Measurements on BaNiO3 (P63mc) find a = 5.631, c = 4.808 Å (diffraction). According to PBEsol, barium nickelate in P63mc has a unit-cell parameter a of 5.585 Å and a lattice constant c of 4.791 Å.

At the LDA level, Mg2Ir2LiZn3 in C222 shows a V/N of 13.6 Å³/atom.

According to HISS, HgZn2Se2Te in P3m1 has an effective mass of electrons of 0.10 m₀.

According to r2SCAN+D3(BJ), a neutral Bi-on-Sb antisite (site 2 of 4) in Bi2Sb4SeTe8 in P3m1 (45-atom supercell, referenced to the pure elements) has a defect formation energy of -0.45 eV.

According to r2SCAN+SOC, Cl substituting for C (site 3 of 3) in Hf4Ti4C5 in R3m (1 in 10) has a ΔE_sub of 0.53 eV.

According to r2SCAN, the (11-20) face of YNbN2 in P63/mmc (6.3-Å-thick slab) has a density of states N(E) averaged over approximately EF ± 0.2 eV of 0.430 states/eV per atom.

At the HSE06 level, Mg5Pd2Cu in Pbam shows a density of states N(E) averaged over approximately EF ± 0.4 eV of 0.283 states/eV per atom.

According to PET-MAD-S 1.6+D3(BJ) (machine-learned potential), RbAgH2Br4 in I222 has a formation enthalpy of -0.88 eV per atom.

According to SevenNet-0 (machine-learned potential), a Si dopant on a C site in YRhBC in P4/nmm (substituted fraction x = 1/8) has a ΔE_sub of 0.31 eV.

According to LDA, the (010) face of Cs2BaSn2S4 in C2/m (4.1-Å-thick slab) has a theoretical minimum direct band gap of 1.402 eV.

According to PBEsol, Sr2Ca3Bi2O2 in P-4m2 has a V/N of 25.6 Å³/atom.

At the HSE06 level, the (100) surface of Sc4ZrN4 in I4/m (10.7 Å film) shows a theoretical electronic band gap of 0.00 eV.

At the r2SCAN+D3(BJ) level, the (111) face of Sr2Rh in Fm-3m (8.3-Å-thick slab) shows a work function Φ of 2.36 eV.

According to PBEsol, the (10-10) face of Cs2SrMnBr6 in P-3m1 (13.3-Å-thick slab) has a net magnetic moment μ of 0.50 Bohr magnetons per atom.

At the HSE06 level, a Mg dopant on a Sb site (5-fold site) in a sheet of InSb2S4F (substituted fraction x = 1/8) (remark: doubtful) shows a VBM depth below vacuum of 6.13 eV.

At the HSE06 level, the (100) face of InGa3 in I4/mmm (4.1-Å-thick slab) (remark: doubtful) shows a density of states N(E) averaged over approximately EF ± 0.2 eV of 0.343 states/eV per atom.

At the vdW-DF-cx level, the (11-20) face of TaNbN2 in P-6m2 (5.9-Å-thick slab) shows a theoretical electronic band gap of 0.00 eV.

At the LDA level, the (0001) face of Mg6In8Ga in R-3 (12.2-Å-thick slab) (remark: doubtful) shows a density of states N(E) averaged over approximately EF ± 0.2 eV of 0.353 states/eV per atom.

At the PBEsol level, a W dopant on a Nb site (site 1 of 4) in Ta2Nb7 in C2/m (substituted fraction x = 1/28) shows a ΔE_sub of -0.09 eV.

According to r2SCAN, the (110) face of Pb4SSe2Te in P4/mmm (6.2-Å-thick slab) has a theoretical electronic band gap of 1.35 eV.

According to HSEsol, the (100) face of SrMg2AuGa in I4mm (8.9-Å-thick slab) has a theoretical electronic band gap of 0.00 eV.

According to PBEsol, Cd substituting for Ag in Ca2Pd3AgAs4 in P-4m2 (1 in 4) has a density of states N(E) averaged over approximately EF ± 0.4 eV of 0.342 states/eV per atom.

According to r2SCAN, SrCu in Pnma has a density of states N(E) averaged over approximately EF ± 0.4 eV of 0.539 states/eV per atom.

At the HSE06 level, a neutral Si-on-Ge antisite (site 3 of 3) in Ge3Si13 in Pmm2 (in the germanium-rich limit, using a cell of 32 atoms) (remark: doubtful: it includes the strain energy of another functional's geometry) shows a defect formation energy of -0.05 eV.

At the HSE06 level, the (100) face of gadolinium ditelluride in P4/nmm (4.4-Å-thick slab) (remark: doubtful) shows a CBM depth below vacuum of 5.16 eV.

At the PBEsol level, Pb3Sn2SSe4 in I4/mmm shows a lowest zone-center optical phonon frequency (negative if imaginary) of 14.29 cm-1.

According to PBEsol, Pt4ZnAu3 in Fmm2 has a formation enthalpy of -0.08 eV per atom.

At the PBEsol level, MgMnNi2N in P4/mmm shows a V/N of 10.9 Å³/atom.

According to LDA, an As dopant on a S site in Mg2OS in Pmmn (substituted fraction x = 1/8) has a net spin magnetisation per cell of 1 Bohr magnetons and a largest single-site spin moment (m_max) of 0.630 Bohr magnetons.

At the optB88-vdW level, the (110) face of TaRu3Si2 in P4/mmm (8.2-Å-thick slab) shows a work function Φ of 5.06 eV.

According to PBEsol, MoNiCu2 in P4mm has a density of states N(E) averaged over approximately EF ± 0.4 eV of 0.664 states/eV per atom.

According to r2SCAN, the (100) face of CaCoSi in P4/nmm (5.8-Å-thick slab) has a surface energy σ of 1.34 J m⁻².